Calculated properties

| Compound | Space group | System | experiment | Theory | Remark | Result |
|---|---|---|---|---|---|---|
| C$_{2}$FeO$_{6}$Pb | R$\bar{3}$m, no. 166 | - | - | DFT (PBEsol) | - | largest local magnetic moment (spin contribution) 3.357 Bohr magnetons |
| C$_{4}$H$_{11}$NO$_{2}$ | P2$_{1}$/c, no. 14 | external pressure of 4.5 GPa | C4H11NO2 (P21/c) at ambient pressure: volume 7.95 Å³/atom (200 K, diffraction) | r2SCAN+D3(BJ) | - | average volume per atom 6 Å³ per atom |
| B$_{3}$N$_{2}$P | Fmm2, no. 42 | - | - | rev-vdW-DF2 | doubtful: the gap is so narrow that the bands may be inverted | hole effective mass m$_{h}$* harmonically averaged over directions 0.459 mₑ |
| BeF$_{6}$GeKNa | R3, no. 146 | - | - | PET-MAD-S 1.6+D3(BJ) (machine-learned potential) | - | Voigt–Reuss–Hill shear modulus 8.93 GPa; Hill-averaged Young's modulus 23.80 GPa; elastic constant C$_{11}$ 42.78 GPa; elastic constant C$_{12}$ 17.26 GPa; elastic constant C$_{13}$ 19.22 GPa; elastic constant C$_{33}$ 24.30 GPa |
| Cu$_{6}$GeSe$_{8}$W | F$\bar{4}$3m, no. 216 | - | - | PET-OMAD-S (machine-learned potential) | - | formation enthalpy -0.3 eV atom⁻¹ |
| AlPO4 | P21 | - | - | TPSS | doubtful: it includes the strain energy of another functional's geometry | total energy with respect to the P6422 structure -9.73 meV/atom |
| Ag3Rh3Ir6Al4 | Cm | - | - | DFT (r2SCAN) | - | density of states within about 0.4 eV of the Fermi energy 0.810 states/eV per atom; Voigt–Reuss–Hill shear modulus 72.52 GPa; Hill-averaged Young's modulus 195.8 GPa; isotropic Poisson ratio (VRH) 0.350; longitudinal sound velocity v$_{l}$ (polycrystalline) 4.827 km/s; polycrystalline shear wave velocity 2.317 km/s |
| MgAu2CoC | P4/mmm | on the lattice of MgRh2CoC | - | DFT (PBEsol) | - | net magnetization 0.2 μ_B/atom |
| FeMn | P4/nmm, no. 129 | - | - | PBEsol+SOC | - | density of states within about 0.2 eV of the Fermi energy 1.319 states/eV per atom; largest local magnetic moment (spin contribution) 2.128 Bohr magnetons; maximum absolute local orbital moment 0.044 Bohr magnetons |
| AgAu$_{2}$NiPd$_{2}$ | P3m1, no. 156 | lattice parameters set to NiAgPd$_{2}$In$_{2}$ values | - | PBEsol+SOC | - | net magnetization 0.1 μ_B/atom |
| LiTaS3 | Pnma | +3% biaxial strain in the (010) plane, other dimensions held | - | DFT (PBEsol) | - | hole effective mass m$_{h}$* harmonically averaged over directions 0.835 mₑ; E$_{strained}$ − E$_{unstrained}$ 14.54 meV/atom; mean in-plane stress σ$_{∥}$ (positive = tensile) 4.130 GPa |
| AsBiSb$_{2}$Sn$_{2}$Zn$_{2}$ | P1, no. 1 | -2.4% strain applied along the [001] axis | - | DFT (PBEsol) | - | a 6.214 Å; lattice parameter b 6.264 Å; c 7.449 Å; density 6.232 g/cm3; average nearest-neighbor distance 2.569 Å; min. Sn–1NN distance 2.646 Å |